* Nb2TiVO8 [Pmmm]: AM05 calculated band gap 0.00 eV
* rhombohedral TiBaO3, 12 GPa: HSE03 calculated band gap 3.24 eV; vs experiment: TiBaO3 (perovskite, P4mm) at ambient pressure: band gap = 3.3 eV (approximate)
* trigonal GaAlCu2O4 [P-3m1, No. 164]: LDA calculated band gap 1.39 eV; vs experiment: CuAl0.5Ga0.5O2 (alloy, R-3m): band gap = 2.84 eV (optical absorption)
* trigonal MoWN2 [P-3m1, No. 164], 16 GPa: PBE+SOC calculated band gap 0.00 eV